Within PET-OMat-S (machine-learned potential), Hf3Pb in No. 223 is found to have a K0 of 96 GPa.
C6La3Ni2 in No. 139 was studied in r²SCAN, where its average volume per atom equals 15.0 Å³/atom.
CuF6Pb in No. 143 was studied in r²SCAN, where its magnetic moment per atom equals 0.16 μB/atom.
CdN3VZn in No. 8 was studied in GGA-PBEsol, where its directional harmonic mean hole mass ⟨1/mh*⟩⁻¹ equals 1.121 m_0 and its median optical transition energy equals 4.145 eV.
Within r²SCAN, Sc2S3 in Fddd (+1.2% biaxial strain in the (001) plane) is found to have a directional harmonic mean hole mass ⟨1/mh*⟩⁻¹ of 0.456 m_0, an elastic strain energy of 2.440 meV per atom and an average in-plane normal stress (+ tensile, − compressive) of 1.498 GPa.
Co3NiPd2 in No. 74 was studied in r²SCAN+rVV10, where its DOS within ~0.4 eV of EF equals 0.799 states/eV per atom, its spin polarization around the Fermi energy equals -65.98 % and its largest on-site spin moment equals 2.139 Bohr magnetons.
CMn2Si2Zr2 in No. 139 was studied in LDA+SOC, where its magnetic moment per atom equals 0.23 μB/atom.
CdGeO4Rb2 in No. 82 was studied in GGA-PBEsol, where its ρ equals 4.914 g/cc, its mean distance to the closest neighbouring atom equals 2.096 Å, its lattice parameter a equals 6.045 Å, its cell length c equals 7.767 Å and its ⟨dNN⟩ (Rb site, 4-fold coordination) equals 2.857 Å.
CdF3Na in No. 221 was studied in r²SCAN+rVV10, where its strong optical absorption onset E_onset at 10 μm⁻¹ equals 5.453 eV, its R(589 nm) equals 3.097 %, its index of refraction n for 589 nm light equals 1.427, its extinction coefficient k at 589 nm equals 0.000, its index of refraction n for 193 nm light equals 1.518 and its extinction coefficient k at 193 nm equals 0.405.
C2PtV5 in No. 71 was studied in r²SCAN, where its theoretical band-gap energy equals 0.00 eV.
Ca3MgO in No. 221 was studied in r²SCAN, where its K0 equals 44 GPa.
CH4N2S in P21212 was studied in HSE06+BSE, where its binding energy of the lowest Q = 0 exciton equals 2.048 eV, its spectral position of the lowest-energy bright exciton equals 3.819 eV and its real part of the complex refractive index at 589 nm with excitonic effects equals 1.966.
TaRuP in Pnma was studied in MS-PBEl, where its DOS within ~0.4 eV of EF equals 0.329 states/eV per atom.
Within GGA-PBEsol, Sn2Ta in No. 181 is found to have a DOS within ~0.2 eV of EF of 0.504 states/eV per atom, a modulus of rigidity (Hill average) of 75.25 GPa, a Young's modulus (Voigt–Reuss–Hill average) of 189.0 GPa, an energy difference ΔE with respect to the Fddd phase of 100.6 meV per atom, a polycrystalline Poisson's ratio ν (Hill average) of 0.256 and a longitudinal acoustic velocity (polycrystalline average) of 4.473 km s⁻¹.
Co3BSn in Pm-3m (+0.75% shear strain between [001] and [110]) was studied in LDA, where its DOS within ~0.2 eV of EF equals 0.635 states/eV per atom, its elastic strain energy equals 0.139 meV per atom and its σ_shear equals 0.543 GPa.
ZrAuIn in P-42m was studied in SCAN, where its DOS within ~0.4 eV of EF equals 0.477 states/eV per atom.
Within GGA-PBEsol, GeO6PbTe in No. 149 is found to have a static k value of 17.0. In experiments on it, the static permittivity is 21 (trigonal layered, ordered Ge/Te octahedra, ceramic, along c, 300 K, dielectric measurement).
CsNa5As2 in Immm was studied in BEEF-vdW, where its modulus of rigidity (Hill average) equals 6.99 GPa, its Young's modulus (Voigt–Reuss–Hill average) equals 18.15 GPa, its polycrystalline Poisson's ratio ν (Hill average) equals 0.299, its longitudinal acoustic velocity (polycrystalline average) equals 3.181 km s⁻¹, its polycrystalline transverse sound velocity equals 1.704 km s⁻¹ and its ΘD (elastic) equals 174.4 K.
CdHgTe6Zn4 in No. 156 was studied in GGA-PBEsol, where its average volume per atom equals 30.1 Å³/atom.
AlNaSe4Si in No. 82 was studied in HSE (remark: doubtful), where its directional harmonic mean hole mass ⟨1/mh*⟩⁻¹ equals 0.793 m_0.
Within GGA-PBEsol, Sb2AsTe in C2/m (P2/m order with 50% unlike pairs) is found to have a ρ of 6.856 g/cc and a mean distance to the closest neighbouring atom of 2.952 Å.
OsTlBr6 in R-3m (+0.75% uniaxial strain along [11-20]) was studied in GGA-PBEsol, where its average volume per atom equals 29.8 Å³/atom.
beta-GeTe was studied in r²SCAN, where its theoretical band-gap energy equals 0.19 eV. In experiments on GeTe (amorphous), the optical gap is 0.7 eV (amorphous).
Within DD-r²SCANH, AlC4Cs2O12Sc in No. 2 is found to have a theoretical band-gap energy of 8.47 eV.